PET-MAD (a learned potential that was trained on r2SCAN), at its own relaxed structure and not DFT's predicts that alpha-CaB$_{4}$O$_{7}$ has a volume per atom of 9.9 A^3/atom. Experiment gives SrMg3SiN4 (I41/a) a volume of 12.40 Å³/atom (293 K, diffraction). GGA-PBE gives SrMg3SiN4 (I41/a) a volume per atom of 12.8 A^3/atom. Measurements on LaN (Fm-3m) find a formation enthalpy of -301.7 kJ/mol (298 K). AM05 predicts that rock-salt LaN has an E$_{form}$ of -1.27 eV/atom. Experiment gives Ag2SO4 (Fddd) a band gap of 3.86 eV (orthorhombic, powder, 300 K, UV-vis-NIR diffuse reflectance). optB88-vdW gives orthorhombic Ag$_{2}$SO$_{4}$ (Fddd) a calculated bandgap of 1.16 eV. r2SCAN+rVV10 predicts that IrSe$_{2}$ (Pnma) has an E$_{form}$ of -0.41 eV/atom. In experiments on Hf3Ge2 (P4/mbm), a = 7.06, c = 3.72 Å (U3Si2 type). GGA-PBE predicts that Hf$_{3}$Ge$_{2}$ (P4/mbm) has an a-axis length of 7.164 angstrom and a length of lattice vector c of 3.706 angstrom. In experiments on AgInSe2 (I-42d), the formation enthalpy is -241.8 kJ/mol. revPBE+D3 predicts that chalcopyrite AgInSe$_{2}$ has an E$_{form}$ of -0.30 eV/atom. Experimentally, AgInO2 (R-3m) has a volume of 14.63 Å³/atom (diffraction). GGA-PBE gives delafossite AgInO$_{2}$ (R$\bar{3}$m) a volume per atom of 15.3 A^3/atom.